First-principles data

Ga4NP3 [Pmm2] | GFN1-xTB (tight binding) (remark: without LO-TO splitting) | ω_max(Γ): 380 cm⁻¹
Cd3TeS2 [C2] | Stillinger-Weber (force field) (remark: doubtful; without LO-TO splitting) | ω_max(Γ): 312 cm⁻¹
CrB-type ScSi, -3% [010] uniaxial strain | CHGNet 0.3.0 (machine-learned potential) (remark: without LO-TO splitting) | ω_max(Γ): 233 cm⁻¹
Rh2LiSi [Fm-3m] | MACE-MPA-0 (machine-learned potential) (remark: without LO-TO splitting) | ω_max(Γ): 450 cm⁻¹
TiSn4S4Se6 [P3m1], at p = 4 GPa | r2SCAN+D3(BJ) (remark: without LO-TO splitting) | ω_max(Γ): 355 cm⁻¹
Ni2Nb [Cmcm], +0.8% biaxial strain parallel to (001) | HSE06 (remark: without LO-TO splitting) | ω_max(Γ): 248 cm⁻¹
B3 BeTe, -1.5% [110] uniaxial strain | PBEsol (remark: without LO-TO splitting) | ω_max(Γ): 482 cm⁻¹; vs experiment: BeTe (F-43m): highest zone-centre phonon = 461 cm⁻¹ (film, Raman scattering)
OsThH6 [R-3m], at p = 6 GPa | HSE06 (remark: without LO-TO splitting) | ω_max(Γ): 2161 cm⁻¹
Al2In3P3As2 [R3m] | r2SCAN (remark: without LO-TO splitting) | ω_max(Γ): 438 cm⁻¹
AlLa [Pm-3m] | r2SCAN (remark: without LO-TO splitting) | ω_max(Γ): 191 cm⁻¹
ZrGe [Cmcm], +3% biaxial strain parallel to (001) | LDA (remark: without LO-TO splitting) | ω_max(Γ): 248 cm⁻¹
Pb2ZnBr5Cl [Cm] | r2SCAN (remark: without LO-TO splitting) | ω_max(Γ): 227 cm⁻¹